Within r²SCAN, HgZn₇SeTe₇ [Pm] is found to have a shortest Te–X distance (X in the first shell) of 2.624 angstrom and a largest Te–ligand distance in the first coordination shell of 2.785 angstrom.
zinc-blende mercury telluride was studied in LDA, where its isotropic shear modulus μ (Hill approximation) equals 14.86 GPa, its aggregate Young's modulus Y (VRH) equals 40.36 GPa, its second-order elastic constant C11 equals 58.29 GPa, its second-order elastic constant C12 equals 41.91 GPa, its second-order elastic constant C44 equals 22.13 GPa and its VRH Poisson's ratio equals 0.358. Measurements on HgTe (F-43m) find a shear modulus of 14.7 GPa, a Young's modulus of 39.4 GPa (290 K, Hill average from single-crystal stiffnesses), a C11 of 54.8 GPa (zincblende, 290 K), a C12 of 36.6 GPa (zinc blende, 300 K), a C44 of 20.4 GPa (single crystal, 290 K) and a Poisson's ratio of 0.35 (290 K, Hill average from single-crystal stiffnesses).
Within PW91, ordered Sn₀.₄Si₀.₆C [Cm] (remark: doubtful: it includes the strain energy of another functional's geometry) is found to have an enthalpy of formation of 0.3 eV atom⁻¹.
cubic cesium cadmium chloride (biaxially strained by +3% in the (001) plane, cell otherwise fixed) was studied in PBE, where its E(ε) − E(0) equals 10.62 meV/atom and its mean in-plane stress σ∥ (positive = tensile) equals 1.722 GPa.